Simulation summary

With DFT (r2SCAN), we obtain for ordered In0.6Al0.4P0.6As0.4 (#44) (under biaxial strain of -1% in the (001) plane) a min. optical phonon freq. at Γ (imag. as negative) of 47.91 cm^-1.
Calculations on Mn2SiSe4 (#65) with DFT-PBEsol yield a net magnetic moment μ of 0.00 Bohr magnetons per atom.
With MVS, we obtain for CsLuSeTe (R3m) a calculated energy band gap of 2.18 eV.
With DFT (r2SCAN), we obtain for chalcopyrite CdSnSb2 (+2.4% (100) biaxial strain, out-of-plane dimension fixed) a ⟨dNN⟩ of 2.876 Å, a shortest Cd–X distance (X in the first shell) of 2.876 Å and a longest Cd bond length in the first coordination shell of 2.877 Å.
With r²SCAN+D4, we obtain for InGaSSe2 (#9) (remark: doubtful: it includes the strain energy of another functional's geometry) a formation energy from the elements of -0.69 eV per atom.
Calculations on BaPt2In2 (#139) (under 3 GPa) with r²SCAN+SOC yield an average volume per atom of 23.4 Å^3/atom.
With MS1, we obtain for HfTaNi6 (#187) a formation energy from the elements of -0.42 eV per atom.
Calculations on CO2 (R-3c) (at 3 GPa) with r²SCAN+D3(BJ) yield an average volume per atom of 11.7 Å^3/atom. When CO2 (Pa-3) at ambient pressure is measured, the volume is 14.82 Å³/atom (150 K, diffraction).
Calculations on CoNiAgIr (#25) (keeping the CoNiAgCu lattice) with PET-OMat-S (machine-learned potential) yield a min. optical phonon freq. at Γ (imag. as negative) of 93.75 cm^-1.
Calculations on ordered Ba0.5Sr0.5Te (#123) (-2% axial strain in the [001] direction) with PET-OMat-S (machine-learned potential) yield an energy relative to the unstrained structure of 3.876 meV per atom and a tension-positive uniaxial stress of -1.555 GPa.
With hybrid DFT (HSE06), we obtain for LiInTe2 (#164) (+1.5% axial strain in the [11-20] direction) a min. optical phonon freq. at Γ (imag. as negative) of 82.55 cm^-1.
With r²SCAN+D3(BJ), we obtain for SrThBr6 (#12) (keeping the CaThBr6 lattice) a min. optical phonon freq. at Γ (imag. as negative) of 21.39 cm^-1.
Calculations on La2Ru4ZnSn3 (#115) with MS1 (remark: doubtful: it includes the strain energy of another functional's geometry) yield a formation energy from the elements of -0.31 eV per atom.
With DFT (LDA), we obtain for ZrWSe2Te2 (#156) an average volume per atom of 23.2 Å^3/atom.
Calculations on La2Ag3Cu (Cm) with hybrid DFT (HSE06) yield an average volume per atom of 23.8 Å^3/atom.
With vdW-DF3-opt2, we obtain for CaAg2Te2 (#164) a min. optical phonon freq. at Γ (imag. as negative) of 46.61 cm^-1.
Calculations on Sc3Te (#63) with DFT-PBEsol yield a formation energy from the elements of -0.65 eV per atom.
Calculations on SrHg2Ge2 (#139) with hybrid DFT (HSE06) yield a density of states N(E) averaged over approximately EF ± 0.2 eV of 0.254 states/eV per atom.
Calculations on WGe2 (#139) with BLYP yield a density of states N(E) averaged over approximately EF ± 0.4 eV of 0.272 states/eV per atom.
With hybrid DFT (HSE06), we obtain for CsLiZnF6 (#149) (keeping the CsLiHgF6 lattice) a calculated energy band gap of 0.00 eV.
Calculations on SnAgGe (#216) (keeping the SnPtGe lattice) with hybrid DFT (HSE06) yield a calculated energy band gap of 0.00 eV.
Calculations on WV3N4 (#156) with optB88-vdW yield a density of states N(E) averaged over approximately EF ± 0.2 eV of 0.615 states/eV per atom.
Calculations on ordered Sn0.125Si0.875 (#115) (under biaxial strain of -1.2% in the (001) plane) with DFT-PBEsol yield a min. optical phonon freq. at Γ (imag. as negative) of 69.65 cm^-1, a κl,avg (300 K) of 34.45 W/mK, a κL (⊥ c, 300 K) of 40.82 W/mK, a c-axis lattice thermal conductivity at 300 K of 21.70 W/mK and an orientation-averaged phonon thermal conductivity at 300 K for isotopically pure material of 37.04 W/mK.
With HSE03, we obtain for ordered NbAs0.25P0.75 (#8) a density of states N(E) averaged over approximately EF ± 0.4 eV of 0.176 states/eV per atom.